{"compound": "β-trisilicon tetranitride", "method": "LDA", "calculated widest gap in the density of states around E_F [eV]": 4.074, "calculated energy separation between the highest filled and lowest empty states [eV]": 4.074, "experiment": "Si3N4 (amorphous): band gap 5.0 eV (approximate value)"}
{"compound": "lautite (CuAsS)", "system": "point defect S(Cu)⁰, supercell size: 24 atoms", "method": "r²SCAN", "average nearest-neighbor outward relaxation at the defect site [Å]": 0.195, "max. displacement of host atoms [Å]": 0.489}
{"compound": "MoCo", "space_group": "P4/mmm", "method": "PBE", "remark": "doubtful", "DOS near E_F (about ±0.2 eV) [states/eV per atom]": 0.620}
{"compound": "wolfram", "space_group": "Im3̄m", "method": "WC", "DOS near E_F (about ±0.4 eV) [states/eV per atom]": 0.491, "free-carrier plasma energy averaged over all directions [eV]": 7.517, "mean ρ_0 × λ over crystal directions [10⁻¹⁶ Ω m²]": 8.309, "experiment": "plasma energy 6.4 eV; W (Im-3m): product of resistivity and mean free path 10.1 10⁻¹⁶ Ω m² (film, by Fuchs' model, Fuchs-Sondheimer fit of resistivity against thickness)"}
{"compound": "Sr₂AuC", "system": "(001) slab, film thickness ~10 Å", "method": "PBE", "DOS near E_F (about ±0.2 eV) [states/eV per atom]": 0.935}
{"compound": "TiSSe", "space_group": "P63mc", "system": "sheet, 3 layers", "method": "LDA", "work function φ [eV]": 5.7}
{"compound": "IrCoCu₂Al₄", "space_group": "Cmm2", "system": "point defect Fe(Cu), 1 in every 8 substituted", "method": "r²SCAN", "DOS near E_F (about ±0.4 eV) [states/eV per atom]": 0.145, "near-E_F spin polarization [%]": -45.39, "total magnetic moment per cell [μ_B]": 2.463, "maximum site-projected spin moment [μ_B]": 2.176}
{"compound": "TiTa₂NbC₄", "space_group": "R3m", "method": "PBE", "E_form [eV/atom]": -0.7}
{"compound": "In₃Ga₃Al₂N₈", "space_group": "Pm", "method": "MACE-MPA-0 (machine-learned potential)", "cell volume per atom [Å³ per atom]": 13}
{"compound": "NbW₃S₄Se₄", "space_group": "P3m1", "method": "PBE", "remark": "doubtful: it includes the strain energy of another functional's geometry", "E_form [eV/atom]": -0.7}
{"compound": "CuRh₂Se₄", "space_group": "I4₁/amd", "method": "LDA", "DOS near E_F (about ±0.4 eV) [states/eV per atom]": 0.439}
{"compound": "MgZnSi2O6", "space_group": "R3", "method": "rigid-ion Morse (force field)", "bulk modulus K [GPa]": 194}
{"compound": "lead titanium oxide", "space_group": "Amm2", "method": "HSE06", "calculated band gap [eV]": 3.4}
{"compound": "TiTaRu₄Al₂(112̄0)", "space_group": "R3̄m", "system": "4.3 Å slab", "method": "r²SCAN", "remark": "doubtful: it includes the strain energy of another functional's geometry", "surface energy per unit area [J/m2]": 2.7}
{"compound": "ScYO₃(100)", "space_group": "C2/m", "system": "5.8 Å slab", "method": "PBEsol", "mean NN distance [Å]": 2.109, "z_max − z_min of the slab's atomic positions [Å]": 4.333, "minimum interatomic distance [Å]": 2.055}
{"compound": "ordered AlAs₀.₅Sb₀.₅(112̄0)", "space_group": "P3m1", "system": "10.4 Å slab", "method": "PBEsol", "mean NN distance [Å]": 2.496, "z_max − z_min of the slab's atomic positions [Å]": 9.198, "minimum interatomic distance [Å]": 2.413}